Simulation summary

Task: estimate the r²SCAN+D3(BJ) result for rhombohedral Cu2TiCl6 (R3).
Answer: volume 21.4 Å³ per atom

Task: estimate the DFT (r2SCAN) result for trigonal NaLuTe2 (P3m1) (P3m1 atomic arrangement with 38% mixed pairs).
Answer: volume 30.8 Å³ per atom

Task: estimate the AM05 result for tetragonal VCo2Pt (P4/mmm).
Answer: volume 11.8 Å³ per atom

Task: estimate the MEAM (force field) result for V5Pd (C2/m) (remark: doubtful: it relaxed to a cell whose proportions differ from the given one's by over 8%).
Answer: volume 14.1 Å³ per atom

Task: estimate the PET-OMat-S (machine-learned potential) result for cubic MgB6 (Pm-3m).
Answer: volume 9.9 Å³ per atom

Task: estimate the vdW-DF2 result for monoclinic SrClI (C2/m).
Answer: volume 38.9 Å³ per atom

Q: What does PET-OMat-S (machine-learned potential) give for monoclinic Co3Ag4Cu (P2/m) ((001) biaxial strain, ε = +1.5%)?
A: The volume is 14.9 Å³ per atom.

Q: What does MACE-MPA-0 (machine-learned potential) give for W2Si3C5 (Imm2) (-3% uniaxial strain along [010])?
A: The volume is 11.4 Å³ per atom.

Q: What does PET-MAD-S 1.6 (machine-learned potential) give for orthorhombic MoN (Pnma)?
A: The volume is 10.1 Å³ per atom.
Measurements on MoN (P63mc) find a volume of 10.01 Å³/atom (diffraction).

Task: estimate the DFT (r2SCAN) result for tetragonal ordered Ga0.8Al0.2As (I-4) ((001) biaxial strain, ε = +1%).
Answer: volume 23.0 Å³ per atom

Q: What does DFT (LDA) give for HfW2N3 (P21/m)?
A: The volume is 10.2 Å³ per atom.

Q: What does DFT-PBEsol give for tetragonal SrTlAlSe4 (P4/nbm)?
A: The volume is 28.5 Å³ per atom.

Q: What does HSEsol give for MgTaNi2 (P4/mmm)?
A: The volume is 14.5 Å³ per atom.

Q: What does DFT (r2SCAN) give for orthorhombic Ge2N2O (Cmc21)?
A: The volume is 13.9 Å³ per atom.
In the lab, it shows a volume of 13.68 Å³/atom (diffraction).

Task: estimate the Stillinger-Weber (force field) result for rhombohedral ordered Cd0.6Zn0.4S0.2Se0.8 (R3m).
Answer: volume 25.0 Å³ per atom

Q: What does DFT-PBEsol give for cubic SnSi2 (Fm-3m)?
A: The volume is 22.6 Å³ per atom.

Q: What does hybrid DFT (HSE06) give for orthorhombic SnSb (Pmna)?
A: The volume is 28.0 Å³ per atom.
As measured, SnSb (Fm-3m) has a volume of 28.79 Å³/atom (diffraction).

Task: estimate the DFT (r2SCAN) result for Mg5In (Amm2).
Answer: volume 22.6 Å³ per atom

Task: estimate the GFN1-xTB (tight binding) result for CSi5 (R32).
Answer: volume 17.6 Å³ per atom

Task: estimate the rev-vdW-DF2 result for monoclinic Sn3SSe5 (Cm).
Answer: volume 25.8 Å³ per atom

Q: What does OFR2 give for monoclinic CrFeIr2 (P2/m) (remark: doubtful)?
A: The volume is 12.6 Å³ per atom.

Task: estimate the PET-MAD-S 1.6 (machine-learned potential) result for PbGe4O9 (C2) (+3.6% uniaxial strain along [100]).
Answer: volume 13.0 Å³ per atom
Experiment gives unstrained PbGe4O9 (C2) a volume of 12.59 Å³/atom (diffraction).

Task: estimate the HSE06+D3 result for monoclinic C4H6N6S3 (C2/c).
Answer: volume 12.2 Å³ per atom

Q: What does PBEsol+D3 give for C8H14O6S2 (P-1)?
A: The volume is 8.4 Å³ per atom.
Measurements on it find a volume of 9.25 Å³/atom (120 K, diffraction).

Task: estimate the DFT (r2SCAN) result for tetragonal Ru2RhNiAl4 (P4mm).
Answer: volume 12.9 Å³ per atom

Task: estimate the r²SCAN+D4 result for triclinic C3F6 (P-1) (pressurized to 1 GPa).
Answer: volume 11.4 Å³ per atom

Task: estimate the DFT (r2SCAN) result for orthorhombic RuCu3Al4 (Cmmm).
Answer: volume 13.0 Å³ per atom

Task: estimate the DFT-PBEsol result for La6CoSn2 (P-62m) (-0.75% biaxial strain in the (0001) plane).
Answer: volume 28.8 Å³ per atom

Q: What does DFT-PBEsol give for rhombohedral Ti3Si4C7 (R3m) ((0001) biaxial strain, ε = +0.8%)?
A: The volume is 11.5 Å³ per atom.

Task: estimate the DFT-PBEsol result for trigonal AuNiIn2 (P3m1).
Answer: volume 18.9 Å³ per atom

Q: What does DFT-PBEsol give for RuCo2PdNi4 (P-4m2)?
A: The volume is 11.3 Å³ per atom.

Q: What does DFT (r2SCAN) give for tetragonal VNbO4 (I-4m2)?
A: The volume is 12.2 Å³ per atom.